DFT results

h-BN (space group P63/mmc), +3% shear strain between [1-100] and [0001]; rev-vdW-DF2 (remark: doubtful: the differences between the cells may be largely numerical noise or rounding; without LO-TO splitting); highest zone-center phonon 1354 cm⁻¹; vs measured: unstrained BN (hexagonal layered (h-BN), P63/mmc): highest zone-centre phonon 1365 cm⁻¹ (powder, Raman spectroscopy)
tetragonal LaLuV2O8 (space group I-4m2), +1% biaxial strain in the (001) plane; r2SCAN; energy relative to the unstrained cell 1.912 meV/atom; mean in-plane stress, positive in tension 2.141 GPa
Cd3In2GaBi3S3 (space group Cm), on the lattice of Cd3In2GaSb3S3; AM05; density of states within about 0.4 eV of the Fermi level 0.085 states/eV per atom
hexagonal Mo2VC (space group P63/mmc); HSE06; formation energy 0.00 eV per atom
trigonal In2AlP2As (space group P3m1); PBEsol (remark: doubtful); mean electronic relative permittivity 10.71; mean lattice thermal conductivity at 300 K 31.09 W/(m K); lattice thermal conductivity across the c axis at 300 K 33.61 W/(m K); lattice thermal conductivity along the c axis at 300 K 26.03 W/(m K); mean lattice thermal conductivity at 300 K with a single isotope of each element 31.20 W/(m K); long-wavelength refractive index (mean over directions) 3.273
tetragonal Mg2CdZn2O5 (space group I-4m2); optB86b-vdW; volume 12.8 Å³ per atom
RbC (space group Immm); PBE0; computed smallest direct gap 5.198 eV
triclinic RbAlBr6 (space group P1); HSE06; bulk modulus 3 GPa